Calculated properties

1. Zr2O(PO4)2 (Cmce): an optimally tuned hybrid with spin-orbit coupling computed bandgap 7.1 eV
2. Pr2C2Te (C2/c): HSE (remark: 4f levels left out) computed bandgap 0.0 eV
3. trigonal Ni2In3 (P-3m1): r²SCAN computed bandgap 0.0 eV
4. monoclinic K3GeTe3 (C2/c): HSE computed bandgap 1.9 eV
5. β-Ga2Se3 (Cc): HSEsol computed bandgap 2.1 eV [expt.: band gap = 1.96 eV (β, 300 K, indirect, electroabsorption)]
6. hexagonal Y2AgSe (P6_3/mmc): HSE computed bandgap 0.0 eV
7. monoclinic Sb2O2(SO4) (C2/c): HSE computed bandgap 4.4 eV
8. orthorhombic Ca3Pd4Si4 (Immm): r²SCAN computed bandgap 0.0 eV
9. KAs4O6(N3) (P6/mmm): HSE computed bandgap 4.2 eV
10. LSO (Lu2SiO5): HSE computed bandgap 6.2 eV [expt.: optical gap = 6.6 eV (8 K)]
11. orthorhombic La2CoO4 (Cmce): HSE computed bandgap 3.5 eV
12. Ag2SbSe3 (Pnma): HSE computed bandgap 0.0 eV